Crystal & Space group & Case & observed & Functional & Remark & Result \\
\hline
In5CN4 & I4/m & - & - & GGA-PBEsol & - & volume 12.8 Å³ per atom \\
Ac2SiCl2 & P-3m1 & - & - & rev-vdW-DF2 & - & bulk modulus 48 GPa \\
Li2CuSbS4 & Pc & - & - & r²SCAN & - & lattice constant a 6.373 Å; lattice constant b 6.694 Å; lattice constant c 10.10 Å; density 3.240 g/cm³; mean distance to the nearest neighbour 2.335 Å; β of the conventional cell 128.9 ° \\
potassium hexafluoroiodate(V) (KIF6) & R-3m & - & - & GGA-PBEsol & doubtful & hole mass (harmonic mean over directions) 4.199 m_e \\
Be2Zn3Se2Te3 & R3m & - & - & PET-OMat-S (machine-learned potential) & - & volume 24.5 Å³ per atom \\
PbSiO4 & F-43m & - & - & G0W0+BSE & - & binding energy of the lowest direct exciton 1.298 eV; energy of the lowest bright exciton 3.587 eV; refractive index at 589 nm with excitons 1.575 \\
NbTa2W8 & C2/m & - & - & r²SCAN & - & formation energy -0.07 eV per atom \\
Ge2MgSSe2 & P-3m1 & - & - & SCAN+rVV10 & - & mean electron effective mass 0.17 electron masses \\
NiPt3O8 & P-3m1 & +2.25% biaxial strain in the (0001) plane & - & r²SCAN & - & hole mass (harmonic mean over directions) 2.558 m_e \\
Zn3Al2O6 & R3m & - & - & HSE & doubtful: it includes the strain energy of another functional's geometry & formation energy -2.22 eV per atom \\
Y6N5F & C2/m & +2% biaxial strain in the (001) plane & - & r²SCAN & - & longest distance from N to its first shell of neighbours 2.514 Å; strain normal to the (001) plane -1.078 % \\
PdPt3Si4 & P-1 & -4.5% uniaxial strain along [100] & - & GGA-PBEsol & - & volume 14.6 Å³ per atom \\
C26H26Br2N2S3 & P-1 & - & - & HISS & - & calculated smallest direct gap 1.701 eV \\
Mg2NiO3 & Immm & - & - & r²SCAN & - & formation energy -2.44 eV per atom \\
Ca2Cu3AlSn4 & P-4m2 & - & - & r²SCAN & - & density of states within about 0.2 eV of the Fermi level 0.232 states/eV per atom \\
Ta5Ga6 & Cmmm & under 5 GPa & - & N12 & - & volume 15.5 Å³ per atom \\
YGeTaO6 & P312 & - & - & r²SCAN & - & onset of strong absorption (10 per μm) 4.693 eV; reflectance at 589 nm 12.58 %; refractive index at 589 nm 2.099; extinction coefficient at 589 nm 0.000; refractive index at 193 nm 2.051; extinction coefficient at 193 nm 0.753 \\
Pb2SnZnTe4 & P4/mmm & under 2 GPa & - & r²SCAN & - & change in volume -4.231 % \\
SnGe2SSe5 & Cm & +1.6% equibiaxial strain in (001) & - & HSE06+D3 & - & lattice constant a 6.395 Å; lattice constant b 11.05 Å; lattice constant c 6.216 Å; density 5.225 g/cm³; mean distance to the nearest neighbour 2.522 Å; shortest distance from Se to its first shell of neighbours 2.544 Å \\
TeO3 & R-3c & -2.4% uniaxial strain along [0001] & unstrained TeO3 (R-3c): volume 11.27 Å³/atom (diffraction) & r²SCAN & - & volume 11.5 Å³ per atom \\
Ti4ZnSiC2 & P-6m2 & - & - & MS-PBEl & - & calculated band gap 0.00 eV \\
Al5NAs2Sb2 & Cm & under 1 GPa & - & MS-B86bl & - & reflectance at 589 nm 29.67 %; refractive index at 589 nm 3.365; extinction coefficient at 589 nm 0.292; refractive index at 193 nm 1.282; extinction coefficient at 193 nm 2.491 \\
C12Cl8N4S2 & C2/m & under 2 GPa & - & PET-OMAD-S+D3(BJ) (machine-learned potential) & - & volume 14.4 Å³ per atom \\
Tl4SnSe8 & R3m & - & - & PET-MAD-S 1.6 (machine-learned potential) & without LO-TO splitting & highest zone-center phonon frequency 195 cm⁻¹ \\